{"compound": "Re on BeTe(001)", "method": "r2SCAN", "interface energy [J/m²]": 1.97}
{"compound": "hexagonal ZnO (112̄0) deposited on hexagonal InN (101̄0)", "method": "r2SCAN+rVV10 with HSE06 band edges", "valence offset (film less substrate) [eV]": -0.951, "conduction offset (film less substrate) [eV]": 0.886, "experiment": "the interface of InN with ZnO: valence band offset = 0.82 eV (in size, (0001) face, photoemission), conduction band offset = 1.85 eV (in size, (0001) face, photoemission)"}
{"compound": "bilayer with PtS₂ on top of W₀.₇₅Mo₀.₂₅Se₂", "method": "r2SCAN+rVV10 with HSE06 band edges", "electron barrier from the lower sheet into the upper [eV]": -0.598}
{"compound": "tetragonal Mo₅Ge₃ (100) on a rhombohedral AlF₃ (011̄2) substrate", "method": "r2SCAN+rVV10 with HSE06 band edges", "remark": "this method failed a lab check: a barrier's change between two metals on one substrate", "electron barrier [eV]": 1.76, "hole barrier [eV]": 8.99}
{"compound": "interface of Ga₀.₈₁₂₅In₀.₁₈₇₅Sb with Al₀.₂₅Ga₀.₇₅As₀.₃₇₅Sb₀.₆₂₅, strained to AlAs₀.₂₅Sb₀.₇₅ (001)", "method": "HSE06 + SOC", "electron barrier from the first layer into the second [eV]": -0.0719, "hole barrier from the first layer into the second [eV]": 0.356, "calculated first layer's gap [eV]": 0.468, "calculated second layer's gap [eV]": 0.752}
{"compound": "Hf2B3", "space_group": "Cmcm", "method": "r2SCAN", "volume [Å³/atom]": 11.1}
{"compound": "CoSi/InGaP₂ (001) interface", "method": "r2SCAN", "interface energy [J/m²]": 1.71}
{"compound": "α-Ga (111) on a cubic C (110) substrate, lattice match 3", "method": "r2SCAN+rVV10 with HSE06 band edges", "remark": "this method failed a lab check: a barrier's change between two metals on one substrate", "electron barrier [eV]": 4.31, "hole barrier [eV]": 0.991}
{"compound": "orthorhombic Y₃Ge₄ (001)/cubic SrS (100)", "method": "r2SCAN+rVV10", "shortest distance across [Å]": 2.86, "interface dipole [eV]": 1.07}
{"compound": "YIr2Si2", "space_group": "I4/mmm", "method": "r2SCAN", "volume [Å³/atom]": 16.4, "experiment": "YIr2Si2 (P4/nmm): volume = 16.12 Å³/atom (293 K, diffraction)"}
{"compound": "MoSi₂ (110) contact to α-In₂Se₃ monolayer (tetrahedral In down)", "method": "r2SCAN+rVV10", "remark": "the sheet didn't stay whole", "unrelaxed work of separation [J/m²]": 1.90, "spacing [Å]": 2.39, "work function of the contact [eV]": 4.19, "change of vacuum level on adding the sheet [eV]": 1.06}
{"compound": "trigonal MgBr₂ (0001) deposited on hexagonal TlInS₂ (101̄4), lattice match 2", "method": "r2SCAN+rVV10 with HSE06 band edges", "valence offset (film less substrate) [eV]": -2.82, "conduction offset (film less substrate) [eV]": 1.86}